First-principles data

Formula	Symmetry	Case	Method	Remark	Result	expt.
Li3Zn	I4/mmm	-	optB88-vdW	-	average volume per atom 15.6 A^3/atom	-
SrSnN2	I-42d	-	GGA-PBEsol	doubtful	relative permittivity εr (electronic contribution, averaged over directions) 6.578; long-wavelength refractive index n∞ averaged over polarisation directions 2.565	-
ScTaO4	Pnc2	-	r2SCAN meta-GGA	-	calculated minimum direct band gap 4.151 eV	-
Ta2Cu2In	I4/mmm	-	r2SCAN meta-GGA	-	ΔEf 0.16 eV atom⁻¹	-
2H delafossite AgAlO2	-	applied [11-20]–[0001] shear of +1.12%	r2SCAN meta-GGA	-	lowest zone-center optical phonon frequency (negative if imaginary) 48.07 cm^-1; lattice thermal conductivity (κxx + κyy + κzz)/3 at 300 K 43.11 W m⁻¹ K⁻¹; κL perpendicular to c at 300 K 45.69 W m⁻¹ K⁻¹; c-axis κ_lat at 300 K 37.96 W m⁻¹ K⁻¹; average κL at 300 K (isotopically pure) 43.68 W m⁻¹ K⁻¹	-
KLi2F3	Immm	biaxial ε∥ = +0.8%, (010) plane	GGA-PBEsol	without LO-TO splitting	maximum zone-center phonon frequency (no LO-TO splitting) 457 cm^-1	-
In4Te2SeS	R3m	-	DFT-LDA	-	average volume per atom 29.8 A^3/atom	-
Tl2SnMg2Te4	C2/m	-	PET-OMat-S (machine-learned potential)	-	lowest zone-center optical phonon frequency (negative if imaginary) 20.34 cm^-1	-
rutile-type CaBr2	-	-	DD-r²SCANH	-	calculated E_gap 7.21 eV	-
NiTi	P21/m	+1% uniaxial strain along [100]	HISS	-	average volume per atom 13.3 A^3/atom	unstrained NiTi (P21/m): volume 13.73 Å³/atom (diffraction)
La2ScAg	P4mm	-	N12	-	DOS near EF (about ±0.2 eV) 1.670 states/eV per atom; average Fermi velocity 2.320 10⁵ m/s; direction-averaged ωp 3.373 eV; ab-plane unscreened plasma frequency 3.481 eV; intraband plasma frequency ωp (E ∥ c) 3.145 eV; bulk resistivity × MFP, directional mean 12.50 10⁻¹⁶ Ω m²	-
CaZnOS	P6_3mc	-	MACE-MPA-0 (machine-learned potential)	-	average volume per atom 17.7 A^3/atom	-
Ba4Ga4Al3Si	I-42m	-	MACE-MPA-0 (machine-learned potential)	-	isotropic shear modulus μ (Hill approximation) 17.30 GPa; VRH-averaged elastic modulus E 42.94 GPa; highest zone-center phonon frequency of the computed cell 225.9 cm^-1; energy relative to the composition-weighted average of BaGaAl and BaGaSi in their P4/nmm forms 10.92 meV/atom; Voigt-Reuss-Hill Poisson ratio ν_VRH 0.241; speed of sound (longitudinal, polycrystalline) 3.319 km/s	-
Ag9Au	P4/mmm	-	GGA-PBEsol	-	lowest zone-center optical phonon frequency (negative if imaginary) 31.92 cm^-1	-
Hf2ZrSe5Te	Cm	-	r²SCAN+D3(BJ)	-	average distance between Hf and its 6 nearest neighbours 2.720 Å	-
BaLa2Se3	P-3m1	-	r2SCAN meta-GGA	-	average volume per atom 30.7 A^3/atom	-
rutile VO2	P42/mnm	at 5 GPa	SevenNet-l3i5 (machine-learned potential)	-	lowest zone-center optical phonon frequency (negative if imaginary) 100.7 cm^-1	-
TeO3	R-3c	uniaxially strained by +3% along [0001]	PET-OMAD-S (machine-learned potential)	-	lattice thermal conductivity (κxx + κyy + κzz)/3 at 300 K 40.54 W m⁻¹ K⁻¹; κL perpendicular to c at 300 K 34.87 W m⁻¹ K⁻¹; c-axis κ_lat at 300 K 51.89 W m⁻¹ K⁻¹; average κL at 300 K (isotopically pure) 42.16 W m⁻¹ K⁻¹	-
BaAl2O4	P6_322	under uniaxial strain of +1.5% in the [1-100] direction, other dimensions fixed	GGA-PBEsol	-	strain energy Es 1.431 meV/atom; axial stress under uniaxial loading (tensile positive) 2.050 GPa	-
BaMgGe	P4/nmm	-	r2SCAN meta-GGA	-	volumetric mass density 4.511 g/cm³; average nearest-neighbor distance 3.051 Å; lattice parameter a 4.675 Å; c lattice constant 7.892 Å; average distance from the Ge site to its 4 nearest neighbors 2.842 Å	density 4.56 g/cm³ (anti-PbFCl type, from cell volume, X-ray), a = 4.64, c = 7.92 Å (diffraction)
Be2Zn3CdSeS3Te2	P1	-	HSE06 hybrid DFT	-	CBM effective mass 0.20 m₀	-
TaPt	Cmcm	biaxial ε∥ = -3%, (010) plane	optB86b-vdW	-	DOS near EF (about ±0.2 eV) 0.930 states/eV per atom; average Fermi velocity 4.073 10⁵ m/s	-
Pd3Zn	P-6m2	-	optB86b-vdW	-	average volume per atom 14.6 A^3/atom	-
PtCuAl6	P4/mmm	-	GGA-PBEsol	-	average volume per atom 14.8 A^3/atom	-